Calculated properties

| formula | symmetry | case | functional | remark | result | lab value |
|---|---|---|---|---|---|---|
| GeMg2Ni4Zr | P4/mmm, No. 123 | constrained to the Mg2ZrRh4Ge lattice | HSE06 | - | calculated band gap 0.00 eV | - |
| Zr6VSb2 | P-62m | - | r2SCAN | - | compression modulus 111 GPa | - |
| Br6RbTa | R-3m, No. 166 | - | PET-MAD-S 1.6 (machine-learned potential) | - | compression modulus 12 GPa | - |
| Co3Ni | R-3m, No. 166 | - | AM05 | - | DOS within ~0.2 eV of EF 1.103 states/eV per atom; average Fermi velocity 3.020 10⁵ m/s; spin polarization ratio near the Fermi energy -71.10 %; largest atomic spin magnetic moment 1.595 μ_B | - |
| oxygen (O) | P42/mnm, No. 136 | P = 4 GPa | M06-SX | - | magnetic moment 1.00 μB per atom | - |
| Ca2CuFeO4 | C2/m, No. 12 | P = 4.5 GPa | PBEsol | - | average volume per atom 11.9 Å³ per atom | - |
| NbRu3VW | P4mm, No. 99 | constrained to the TaNbWRu3 lattice | WC | - | DOS within ~0.2 eV of EF 0.916 states/eV per atom | - |
| Hf2LiO6Sc | R3, No. 146 | - | SevenNet-0+D3(BJ) (machine-learned potential) | - | average volume per atom 11.7 Å³ per atom | - |
| As2CdLaLi | P3m1, No. 156 | (0001) in-plane biaxial strain of +1.5%, no out-of-plane cell relaxation | LDA | doubtful: the result may owe much to the strain of another method's geometry | electron effective mass 0.14 m_e | - |
| BiNb2Ni | P21/m, No. 11 | - | r2SCAN | - | lattice constant a 6.043 angstrom; lattice constant b 3.697 angstrom; unit-cell parameter c 6.839 angstrom; D_calc 10.29 g/cm3; average nearest-neighbor distance 2.603 angstrom; conventional unit cell angle β 106.7 ° | - |
| Al4P4SZn | R3m, No. 160 | - | SevenNet-0 (machine-learned potential) | - | min. optical phonon freq. at Γ (imag. as negative) 56.34 cm-1 | - |
| platinum(II) sulfide (PtS) | P42/m, No. 84 | [100]–[001] shear strain: +0.75% | PBEsol | - | energy relative to the unstrained structure 0.129 meV per atom; shear stress 0.330 GPa | - |
| Fe4MnPd4Pt3 | Pmmm, No. 47 | constrained to the MnFe4Pt3Ni4 lattice | r2SCAN | - | magnetic moment 1.56 μB per atom | - |
| AsGeS3 | C2/m, No. 12 | constrained to the SiAsS3 lattice | LDA | - | hole effective mass (harmonic mean over directions) 0.999 m_e | - |
| cobalt tantalate (CoTa2O6) | P42/mnm, No. 136 | - | r2SCAN | - | average volume per atom 11.4 Å³ per atom | volume 11.43 Å³/atom (diffraction) |
| CrIr6Mo | P4/mmm, No. 123 | - | MS-PBEl | - | magnetic moment 0.25 μB per atom | - |
| Ba2BiO6Ru | Fm-3m, No. 225 | - | r2SCAN | not the ground state | hole effective mass (harmonic mean over directions) 0.219 m_e; largest atomic spin magnetic moment 2.112 μ_B | - |
| AlCoRuTa | Pmmm, No. 47 | constrained to the TaRuCoCu lattice | PBEsol | - | magnetic moment 0.00 μB per atom | - |
| I2Li5N | Immm, No. 71 | - | r2SCAN | doubtful | hole effective mass (harmonic mean over directions) 3.370 m_e | - |
| sulfur (S) | P21/c, No. 14 | P = 4 GPa | rev-vdW-DF2 | - | average volume per atom 20.0 Å³ per atom | S (P21/c) at ambient pressure: volume 26.50 Å³/atom (diffraction) |
| NbSe8V2Zr | P2/m, No. 10 | P = 1 GPa | rev-vdW-DF2 | - | magnetic moment 0.14 μB per atom | - |
| Zr2CoNiBi2 | P-4m2 | - | MACE-MPA-0 (machine-learned potential) | - | min. optical phonon freq. at Γ (imag. as negative) 78.36 cm-1 | - |
| lithium metathiogermanate (Li2GeS3) | Imm2, No. 44 | - | MS-PBEl | - | hole effective mass (harmonic mean over directions) 1.149 m_e | - |
| Cd2Pb3S5 | I4/mmm, No. 139 | +1.5% biaxial strain parallel to (100) | LDA | doubtful: the gap is so narrow that the bands may be inverted | hole effective mass (harmonic mean over directions) 0.238 m_e | - |